* Mg2Zn2S3Se [Amm2], +2% biaxial strain in the (100) plane: PW91 computed energy band gap 1.8 eV
* Ta2MoC3 [P-3m1, No. 164]: MS2 (remark: doubtful: it includes the strain energy of another functional's geometry) ΔEf -0.3 eV atom⁻¹
* SnWO5 [Pmc21], +1% uniaxial strain along [001]: DFT (r2SCAN) conduction-band effective mass 1.48 m₀
* TiMoN2 [P4/mmm]: PET-OMat-S (machine-learned potential) (remark: without LO-TO splitting) top zone-centre optical mode 457 cm⁻¹
* h-BN [P63/mmc, No. 194], -1.5% biaxial strain in the (0001) plane: GW (G₀W₀@PBE) computed smallest direct gap 5.131 eV; vs experiment: BN (hexagonal (layered), P63/mmc): smallest direct gap 6.42 eV (film, 300 K, photocurrent excitation spectroscopy)
* Mg5Zn2O7 [I4/mmm, No. 139], -2.4% uniaxial strain along [001]: rigid-ion Morse (force field) E_strained − E_unstrained 4.632 meV/atom, uniaxial normal stress (compression negative) -6.883 GPa
* NbMoN2 [P-3m1], +1% uniaxial strain along [0001]: DFT (PBE) unit-cell edge length a 2.889 angstrom, c-axis length 5.825 angstrom, density 8.554 g/cm^3, average nearest-neighbor distance 2.205 angstrom, distance from niobium to the closest atom in its first coordination shell 2.233 angstrom, maximum first-shell bond length around niobium 2.233 angstrom
* CdSe [F-43m, No. 216], on the lattice of CdS: DFT (PBEsol) K0 92 GPa; vs experiment: unstrained CdSe (wurtzite, P63mc): bulk modulus 53 GPa
* MnCo3O6 [Cmmm, No. 65]: PBE+U maximum spin magnetic moment on a single atom 3.970 μB
* TiO2 [P3121, No. 152]: GFN1-xTB (tight binding) V/N 17 Å³ per atom; vs experiment: TiO2 (P42/mnm): volume 10.38 Å³/atom (diffraction)
* chalcopyrite CuGaSe2 [I-42d], +1% biaxial strain in the (001) plane: DFT (PBE) strain perpendicular to the (001) plane -1.155 %
* B2 CoGa [Pm-3m, No. 221]: MACE-MPA-0 (machine-learned potential) V/N 12 Å³ per atom; vs experiment: volume 11.98 Å³/atom (diffraction)
* Ta2CrMoP4 [Pm]: DFT (PBEsol) (remark: doubtful) DOS near EF (about ±0.2 eV) 0.546 states/eV per atom
* rock-salt SnSe, +1.2% biaxial strain in the (110) plane: PET-OMat-S (machine-learned potential) E_strained − E_unstrained 2.069 meV/atom, average in-plane stress (σxx + σyy)/2 (tensile > 0) 0.955 GPa
* Zr9Fe2P4 [P4/mbm, No. 127]: DFT (PBE) V/N 18 Å³ per atom
* Zr3N4 [I-43d, No. 220]: DFT (PBE) lowest optical phonon frequency at Γ (imaginary shown as negative) 83.18 cm⁻¹, average high-frequency dielectric constant 7.222
* Na2Zn2CSe [P4mm]: RPBE+D3 conduction-band effective mass 0.13 m₀
* 2H delafossite CuAlO2: DFT (PBE) computed smallest direct gap 2.516 eV
* PbGeO3 [Pm-3m], +2% uniaxial strain along [001]: DFT (PBEsol) (remark: doubtful) uniaxial normal stress (compression negative) 3.739 GPa
* Y2FeAlO6 [P4/mmm], on the lattice of La2FeAlO6: DFT (PBE) (remark: doubtful) magnetization M 0.2 Bohr magnetons per atom
* BaAg2TiSe4 [I222], -1% biaxial strain in the (001) plane: DFT (PBEsol) computed energy band gap 0.0 eV
* MoSiC2 [P3m1, No. 156], +2.4% biaxial strain in the (0001) plane: DFT (r2SCAN) lowest optical phonon frequency at Γ (imaginary shown as negative) 172.5 cm⁻¹
* Fe3CoPt4 [C2/m, No. 12]: PET-OMat-S (machine-learned potential) lowest optical phonon frequency at Γ (imaginary shown as negative) 55.63 cm⁻¹
* TaPt3 [Pmmn, No. 59]: DFT (r2SCAN) maximum first-shell bond length around platinum 2.848 angstrom